HSE06+D3(BJ) predicts that AlBiSe (P2<sub>1</sub>/m) (uniaxial strain ∥ [010]: +1.2%) has an atomic volume of 27.6 Å3/atom. DFT-LDA predicts that CaInO<sub>2</sub>I (C2/m) has an atomic volume of 19.7 Å3/atom. r²SCAN gives rutile GeO2 (P42/mnm) an atomic volume of 9.3 Å3/atom. Measurements on it find a volume of 9.26 Å³/atom (diffraction). SevenNet-l3i5 (machine-learned potential) gives Rb2CuAuO4 (Amm2) an atomic volume of 21.6 Å3/atom. AM05 gives SrCo<sub>2</sub>Al<sub>3</sub> (P6/mmm) an atomic volume of 16.6 Å3/atom. PET-MAD-S 1.6 (machine-learned potential) predicts that K2RbTeH (P4/mmm) has an atomic volume of 31.6 Å3/atom. vdW-DF predicts that SrLaIr (Cmcm) has an atomic volume of 33.4 Å3/atom. DFT-LDA predicts that Ti<sub>4</sub>Pt (R-3m) has an atomic volume of 15.1 Å3/atom. HISS predicts that CaCoCu2 (R3m) has an atomic volume of 19.6 Å3/atom. PET-OMat-S (machine-learned potential) gives MgPtPd<sub>2</sub> (P4/mmm) an atomic volume of 15.6 Å3/atom. PET-OMat-S (machine-learned potential) gives TaNb<sub>3</sub>Ga<sub>2</sub>B<sub>2</sub> (Cm) an atomic volume of 15.4 Å3/atom. rVV10 predicts that ordered BaGa<sub>0.5</sub>Al<sub>0.5</sub> (R3m) has an atomic volume of 39.5 Å3/atom. HSE predicts that MgScZr (P4/nmm) has an atomic volume of 23.6 Å3/atom. r²SCAN+D3(BJ) gives ordered Mg<sub>0.5</sub>Hg<sub>0.5</sub>O (R-3m) an atomic volume of 13.1 Å3/atom. HSE gives cubic TaC (uniaxial strain ∥ [110]: +4.5%) an atomic volume of 11.3 Å3/atom. When unstrained TaC (Fm-3m) is measured, the volume is 11.04 Å³/atom (diffraction). HSE predicts that Ba2GaSi3 (Pmm2) has an atomic volume of 25.7 Å3/atom.